Q: What does r2SCAN give for K2Se2O7 (C2/c)?
A: The elastic stiffness constant C44 is 10.6 GPa, the elastic stiffness constant C55 is 13.4 GPa, the elastic stiffness constant C66 is 9.7 GPa, the elastic stiffness constant C15 is -3.8 GPa, the elastic stiffness constant C25 is -4.9 GPa and the elastic stiffness constant C35 is 1.8 GPa.

Q: What does r2SCAN give for BaCu2Ge2 (I4/mmm)?
A: The elastic stiffness constant C11 is 141 GPa, the elastic stiffness constant C12 is 35.9 GPa, the elastic stiffness constant C13 is 50.1 GPa, the elastic stiffness constant C33 is 75.1 GPa, the elastic stiffness constant C44 is 43.4 GPa and the elastic stiffness constant C66 is 33.2 GPa.

Task: estimate the r²SCAN+rVV10 result for Gd7CoI12 (P1).
Answer: elastic stiffness constant C11 43.0 GPa, elastic stiffness constant C12 17.7 GPa, elastic stiffness constant C13 10.8 GPa, elastic stiffness constant C22 39.2 GPa, elastic stiffness constant C23 13.6 GPa and elastic stiffness constant C33 46.9 GPa

Task: estimate the r2SCAN result for BaTa2N4 (Cc).
Answer: elastic stiffness constant C44 32.9 GPa, elastic stiffness constant C55 32.9 GPa, elastic stiffness constant C66 25.3 GPa, elastic stiffness constant C15 4.8 GPa, elastic stiffness constant C25 -3.7 GPa and elastic stiffness constant C35 -0.2 GPa

Task: estimate the r2SCAN result for GaSi3C3N (Pm).
Answer: elastic stiffness constant C44 180 GPa, elastic stiffness constant C55 146 GPa, elastic stiffness constant C66 146 GPa, elastic stiffness constant C15 2.1 GPa, elastic stiffness constant C25 -2.0 GPa and elastic stiffness constant C35 4.0 GPa

Task: estimate the r²SCAN+U result for MnRhGeO6 (P42nm).
Answer: elastic stiffness constant C11 317 GPa, elastic stiffness constant C12 231 GPa, elastic stiffness constant C13 171 GPa, elastic stiffness constant C33 509 GPa, elastic stiffness constant C44 115 GPa and elastic stiffness constant C66 241 GPa

Q: What does r²SCAN+rVV10 give for 2H-SnS2 (P-3m1)?
A: The elastic stiffness constant C11 is 135 GPa, the elastic stiffness constant C12 is 35.9 GPa, the elastic stiffness constant C13 is 11.4 GPa, the elastic stiffness constant C33 is 28.3 GPa, the elastic stiffness constant C44 is 9.1 GPa and the elastic stiffness constant C14 is -1.0 GPa.
Experiment gives it a C33 of 39 GPa (2H (also labelled 1T), trigonal berndtite, single crystal, 295 K, rho*v_L^2 from time-domain Brillouin scattering velocity).

Q: What does r2SCAN give for Mg2CoSi2 (C2/m)?
A: The elastic stiffness constant C44 is 38.3 GPa, the elastic stiffness constant C55 is 70.4 GPa, the elastic stiffness constant C66 is 53.8 GPa, the elastic stiffness constant C15 is 3.2 GPa, the elastic stiffness constant C25 is 10.3 GPa and the elastic stiffness constant C35 is -1.3 GPa.

Task: estimate the r²SCAN+rVV10 result for Cs2PdBi2 (Cmcm).
Answer: elastic stiffness constant C11 22.3 GPa, elastic stiffness constant C12 12.7 GPa, elastic stiffness constant C13 6.8 GPa, elastic stiffness constant C22 28.2 GPa, elastic stiffness constant C23 17.6 GPa and elastic stiffness constant C33 35.8 GPa

Task: estimate the r2SCAN result for ScTi5N6 (C2/m).
Answer: elastic stiffness constant C46 20.3 GPa

Task: estimate the r2SCAN result for AuSbS (P213) (remark: elastically unstable).
Answer: elastic stiffness constant C11 20.8 GPa, elastic stiffness constant C12 94.1 GPa and elastic stiffness constant C44 15.8 GPa

Task: estimate the r2SCAN result for Pt8As (I4/mmm).
Answer: elastic stiffness constant C11 325 GPa, elastic stiffness constant C12 191 GPa, elastic stiffness constant C13 226 GPa, elastic stiffness constant C33 287 GPa, elastic stiffness constant C44 69.2 GPa and elastic stiffness constant C66 29.6 GPa

Task: estimate the r²SCAN+rVV10 result for C12H26Br2CaN6O8 (P-1).
Answer: elastic stiffness constant C11 34.2 GPa, elastic stiffness constant C12 10.3 GPa, elastic stiffness constant C13 12.1 GPa, elastic stiffness constant C22 23.7 GPa, elastic stiffness constant C23 12.1 GPa and elastic stiffness constant C33 44.1 GPa

Task: estimate the r2SCAN result for CaPtAuAl5 (Imm2).
Answer: elastic stiffness constant C11 154 GPa, elastic stiffness constant C12 64.0 GPa, elastic stiffness constant C13 46.6 GPa, elastic stiffness constant C22 174 GPa, elastic stiffness constant C23 71.2 GPa and elastic stiffness constant C33 173 GPa

Q: What does r2SCAN give for Mg6AlBi (Amm2)?
A: The elastic stiffness constant C44 is 18.2 GPa, the elastic stiffness constant C55 is 10.5 GPa and the elastic stiffness constant C66 is 13.5 GPa.

Q: What does r2SCAN give for Pd4Cu5B (C2/m)?
A: The elastic stiffness constant C46 is 2.1 GPa.